crystal; space group; case; experiment; method; result
Sc4RhNi2Zn; R-3m; -; -; r2SCAN; ΔE_f -0.60 eV/atom
B1 LaN; -; at 6 GPa; LaN (Fm-3m) at ambient pressure: volume 18.50 Å³/atom (diffraction); vdW-DF3-opt2; mean atomic volume 17.6 Å3/atom